Computed values

rock-salt quicklime (space group Fm-3m, No. 225), [110] axis strained by +1.6%, remaining dimensions unchanged / r²SCAN+D3(BJ) / static dielectric constant 14.2 [observed: unstrained CaO (Fm-3m): static permittivity 12.2 (single crystal, 298 K)]
rhombohedral Ga2HgSe2 (space group R-3m, No. 166) / r2SCAN / bulk elastic modulus 20 GPa
tetragonal Al2RhZr (space group P4/mmm, No. 123) / RPA@r²SCAN / formation energy from the elements -0.64 eV/atom
orthorhombic ordered MoAs0.5P0.5 (space group Pmc21, No. 26) / PBEsol / θD from the mean sound velocity 480.5 K
tetragonal IrSrGe3 (space group I4mm, No. 107), lattice fixed to that of SrNiGe3 / r2SCAN / electronic DOS in a window of about ±0.2 eV centered on the Fermi energy 0.315 states/eV per atom / direction-averaged ωp 4.280 eV / Drude plasma frequency for light polarized in the basal plane 3.901 eV / free-carrier plasma energy in the c direction 4.952 eV / (ρλ)_avg over directions 18.90 10⁻¹⁶ Ω m² / (ρλ)_ab 23.24 10⁻¹⁶ Ω m²
NaCl-type hafnium monocarbide, +3% equibiaxial strain in (111), other strain components zero / HSE06 / electronic DOS in a window of about ±0.2 eV centered on the Fermi energy 0.102 states/eV per atom / E_strain 41.02 meV/atom / mean biaxial stress (tension positive) 16.55 GPa
hexagonal Al3As2Sb (space group P63mc, No. 186) / r2SCAN / calculated bandgap energy 1.14 eV
MnFe2Si (space group Fm-3m), +1.6% biaxial strain in the (110) plane / r2SCAN / net magnetic moment μ 1.40 μB/atom [observed: unstrained MnFe2Si (Fm-3m): saturation moment per atom 0.55 μB (polycrystal, 3 K, vibrating sample magnetometry)]
orthorhombic Au5Ni (space group Cmmm, No. 65) / PBEsol / calculated bandgap energy 0.00 eV
orthorhombic CdLa (space group Cmcm, No. 63) / HSE06 / electronic DOS in a window of about ±0.2 eV centered on the Fermi energy 0.839 states/eV per atom / average vF 3.564 10⁵ m/s
orthorhombic SnGa2CuSr (space group Imm2, No. 44) / PBEsol / electronic DOS in a window of about ±0.2 eV centered on the Fermi energy 0.365 states/eV per atom / Voigt–Reuss–Hill shear modulus 25.92 GPa / Hill Young's modulus EH 68.07 GPa / direction-averaged ωp 5.705 eV / (ρλ)_avg over directions 13.30 10⁻¹⁶ Ω m² / VRH Poisson's ratio 0.313
rhombohedral Rh3CuLi2S6 (space group R-3, No. 148) / PBEsol0 (remark: doubtful: the cell and its end members may not have kept one structure) / enthalpy of mixing ΔH_mix from the P-3m1 end members LiRhS2 and CuRhS2 0.242 meV/atom
cubic SnSrBa (space group F-43m, No. 216) / HSE12 / average volume per atom 46.5 Å^3/atom
trigonal AlGaInN3 (space group P3m1, No. 156) / PBEsol / average volume per atom 12.4 Å^3/atom
PbAsO2I (space group Cmcm) / PBEsol (remark: doubtful: two programs disagree under PBEsol) / static dielectric constant 35.2
zincite (zinc(II) oxide), uniaxially strained by -1% along [11-20] / r2SCAN / E_strain 0.443 meV/atom / uniaxial tensile stress (negative in compression) -1.202 GPa
BaCdF4 (space group Cmc21) / PBEsol / electron effective mass m* 0.57 m0
cubic LuBa2PO6 (space group Fm-3m, No. 225) / HSE06 / calculated Eg (direct) 6.354 eV
monoclinic ScCsTe2 (space group C2/c, No. 15) / PBEsol / formation energy from the elements -1.13 eV/atom
TiSnPtSe6 (space group P3m1), +3.6% biaxial strain in the (0001) plane, other dimensions held / r²SCAN+D3(BJ) (remark: without LO-TO splitting) / ω_max(Γ) 254 cm-1
orthorhombic Mo3Ti3Si4 (space group Amm2, No. 38) / PET-OMAD-S (machine-learned potential) / bulk elastic modulus 183 GPa
monoclinic Ag2Sb (space group C2/c, No. 15) / SOGGA11 / θD from the mean sound velocity 105.4 K
c-indium(III) oxide / r2SCAN / lattice parameter along the a axis 10.16 Å / crystallographic density Dx 7.038 g/cm3 / mean nearest-neighbour distance 2.141 Å [observed: a = 10.118 Å (bcc cubic), density 7.179 g/cm³ (D5_3)]
orthorhombic MoNb4Ta (space group Cmmm, No. 65), uniaxially strained by +1% along [100] / HSE06 / electronic DOS in a window of about ±0.2 eV centered on the Fermi energy 0.936 states/eV per atom / E_strain 1.199 meV/atom / uniaxial tensile stress (negative in compression) 2.230 GPa
tetragonal ordered Mg0.5Zn0.5O (space group I-42d, No. 122) / HSE06 / calculated bandgap energy 3.73 eV [observed: Mg0.5Zn0.5O (alloy): band gap 4.5 eV (film, metastable solid solution)]
Nb3RuCN2 (space group Imm2) / PET-MAD-S 1.6 (machine-learned potential) / formation energy from the elements -0.69 eV/atom
cubic Cu2ScY (space group Fm-3m, No. 225) / PET-OMat-S (machine-learned potential) / longitudinal sound velocity vl (polycrystalline) 4.458 km s⁻¹ / polycrystalline transverse sound velocity 2.205 km s⁻¹ / θD from the mean sound velocity 275.8 K
rhombohedral NiLa2Si (space group R3m, No. 160), lattice fixed to that of La2NiGa / r2SCAN / electrical resistivity at 300 K 96.2 uOhm cm
rhombohedral PdSrH2 (space group R-3m, No. 166) / PBEsol / bulk elastic modulus 40 GPa
rhombohedral PtPdBr6 (space group R-3, No. 148), lattice fixed to that of NiPtBr6 / HSE06 (remark: doubtful: a missing or small moment may come from starting with too little spin, or none) / lowest optical phonon frequency at Γ (imaginary shown as negative) -45.81 cm-1
hexagonal Al3AuAgSr (space group P63/mmc, No. 194) / PBEsol+D3(BJ) (remark: doubtful: it includes the strain energy of another functional's geometry) / formation energy from the elements -0.41 eV/atom
GeSi5C6 (space group C222) / PBEsol / average volume per atom 10.6 Å^3/atom